N6SO2 (C2/c): theory against experiment

Volume
- calculated, r2SCAN+rVV10: 14.1 Å³/atom
- lab: 14.70 Å³/atom (150 K, diffraction)